First-principles data

CaMnSn(100) slab (#129), 8.9 Å thick layer; PBEsol (remark: not the ground state); work function 3.48 eV
PbHgTe$_2$ (#160), two-dimensional structure, 3L; PBE+D3(BJ) (remark: doubtful); ionization potential 4.94 eV
rhombohedral LiNbO$_3$(11$\bar{2}$0) slab (#161), 10.4 Å thick layer; PBE; electron affinity 3.51 eV [experiment: LiNbO3 (R3c): electron affinity 1.5 eV]
rock-salt VC(001) slab, 16.6 Å thick layer; PBE; density of states within about 0.2 eV of the Fermi level 0.574 states/eV per atom
TiMoS$_2$Se$_2$ (#156), antimony incorporated on the selenium sublattice ($\mathrm{Sb_{Se}}$) (next to 3 Ti), substituted fraction x = 1/8; r2SCAN+rVV10 (remark: doubtful: it includes the strain energy of another functional's geometry); substitution energy 1.79 eV
HfVSe$_4$(001) slab (#14), 8.9 Å thick layer; PBEsol; surface energy 0.69 J/m²
cubic GaN(110) slab, 11.0 Å thick layer; PBE+D2; ionization potential 5.68 eV [experiment: GaN (P63mc): ionisation energy 7.5 eV (p-type; sum of electron affinity and band gap)]
HfZr$_2$Se$_6$ (#148), two-dimensional structure, 4L; HSE06@PBE; electron affinity 4.75 eV
perovskite CaMnO$_3$(100) slab (#62), 7.9 Å thick layer; PBEsol (remark: not the ground state); surface energy 1.18 J/m²
Ru$_2$Rh$_3$Co$_3$ (#156); PET-OMat-S (machine-learned potential); elastic constant C44 97.21 GPa; Poisson's ratio (Hill average) 0.241
CsCl-type LiPd (Pm-3m); PBEsol; volume 12.7 Å³ per atom [experiment: volume 13.19 Å³/atom (diffraction)]
TiCoSi$_4$(010) slab (#38), 5.2 Å thick layer; LDA (remark: doubtful: the cell's symmetry or starting geometry may have kept it from a lower structure); work function 4.67 eV